DFT results

- orthorhombic ordered Zr$_{0.75}$Ti$_{0.25}$O$_2$ in Pmm2: r²SCAN0 calculated E$_{gap}$ 5.30 eV
- CSn3O8 in R3m: GGA-PBEsol (remark: doubtful) hole effective mass (harmonic mean over directions) 4.002 m_0
- Al2SnO5 in Pnma: GGA-PBE (remark: doubtful: it includes the strain energy of another functional's geometry) enthalpy of formation -2.33 eV atom⁻¹
- hexagonal TaCr$_6$Sn$_2$Ge$_4$ in P6/mmm: GGA-PBE unit-cell edge length a 5.063 angstrom, cell length c 8.784 angstrom
- rhombohedral Cd$_3$Hg$_2$S$_4$Se in R3m: revPBE+D3(BJ) enthalpy of formation -0.50 eV atom⁻¹
- cubic Na$_6$MnCl$_8$ in Fm$\bar{3}$m, ε = +3% along [110], all other strain components zero: GGA-PBEsol (remark: doubtful) CBM effective mass 6.95 m_0
- trigonal SnSi$_4$C$_3$Ge$_2$ in P3m1: PET-MAD-S 1.6 (machine-learned potential) enthalpy of formation 0.35 eV atom⁻¹
- hexagonal diamond Sn in P63/mmc: GFN1-xTB (tight binding) C44 17.67 GPa, Hill-averaged Poisson ratio 0.338, Vickers hardness H$_V$ from an empirical formula 3.165 GPa, longitudinal acoustic velocity (polycrystalline average) 3.876 km/s, aggregate shear-wave velocity V$_S$ 1.916 km/s, Debye characteristic temperature from elastic data 196.7 K [lab value: Sn (I41/amd): Vickers hardness = 0.05 GPa, longitudinal speed of sound = 3.3 km/s (isotropic); Sn (beta (white tin), I41/amd): Poisson's ratio = 0.33; Sn (phase not stated): Debye temperature = 200 K (low-temperature limit); Sn (β-Sn (white), I41/amd): transverse speed of sound = 1.65 km/s (293 K)]
- hexagonal LiBeAs in P6$_3$/mmc: GGA-PBE enthalpy of formation -0.45 eV atom⁻¹
- cubic MgZnAl$_4$O$_8$ in F$\bar{4}$3m: GGA-PBE unit-cell edge length a 8.172 angstrom, crystallographic density D$_x$ 3.963 g cm⁻³, mean nearest-neighbor separation 1.939 angstrom, minimum distance from Al to its nearest neighbors 1.932 angstrom, longest center-to-vertex distance in the Al coordination polyhedron 1.939 angstrom
- orthorhombic YAlO$_3$ in Imma: LAK (remark: doubtful: it includes the strain energy of another functional's geometry) enthalpy of formation -3.64 eV atom⁻¹ [lab value: YAlO3 (perovskite, Pnma): formation enthalpy = -3.7589 eV/atom (298 K)]
- trigonal Mg$_5$ZnO$_6$ in P$\bar{3}$m1: DFT-LDA CBM effective mass 0.42 m_0
- Pd2Ni3 in C2/m, no spin: revPBE (remark: doubtful) electronic density of states near the Fermi level (within about 0.4 eV) 2.026 states/eV per atom
- rhombohedral ZrHfSiN in R3m: PET-MAD-S 1.6 (machine-learned potential) (remark: without LO-TO splitting) top zone-centre optical mode 519 cm-1
- hexagonal Zr$_4$Al$_3$C$_6$ in P6$_3$/mmc, -1.5% [0001] uniaxial strain: GGA-PBEsol mean atomic volume 12.0 Å3/atom
- wurtzite AlSb in P63mc: GW (G₀W₀@LDA) calculated E$_{gap}$ 1.39 eV [lab value: AlSb (sphalerite, F-43m): band gap = 1.6 eV (298 K)]
- β-tin Si in I41/amd: rSCAN mean atomic volume 15.2 Å3/atom [lab value: Si (Fd-3m): volume = 20.02 Å³/atom (diffraction)]
- cubic MgZnGa$_4$O$_8$ in F$\bar{4}$3m: GGA-PBEsol enthalpy of formation -2.04 eV atom⁻¹
- monoclinic Sn$_2$Bi$_2$Se$_5$ in Cm: HSE (remark: doubtful: the gap is so narrow that the bands may be crossed or inverted) calculated E$_{gap}$ 0.14 eV
- Na6SbBi in P-6m2, -1% uniaxial strain along [0001]: revPBE strain energy 0.440 meV atom⁻¹, σ (uniaxial, tension positive) -0.404 GPa
- tetragonal H$_2$O in P4$_2$nm, ε = +3.6% along [001], all other strain components zero: r²SCAN+D3(BJ) calculated E$_{gap}$ 6.24 eV [lab value: unstrained H2O (ice, P63/mmc): optical gap = 7.4 eV (ultraviolet absorption edge)]
- β-Ge$_3$N$_4$ in P6$_3$/m, under biaxial strain of -1.5% in the (0001) plane: GGA-PBE CBM effective mass 0.24 m_0
- monoclinic ordered In$_{0.75}$Al$_{0.25}$N in Pm, with the lattice vectors of Ga$_3$AlN$_4$: GGA-PBE hole effective mass (harmonic mean over directions) 0.402 m_0
- WC-type CrC in P-6m2: PW91 mean atomic volume 8.3 Å3/atom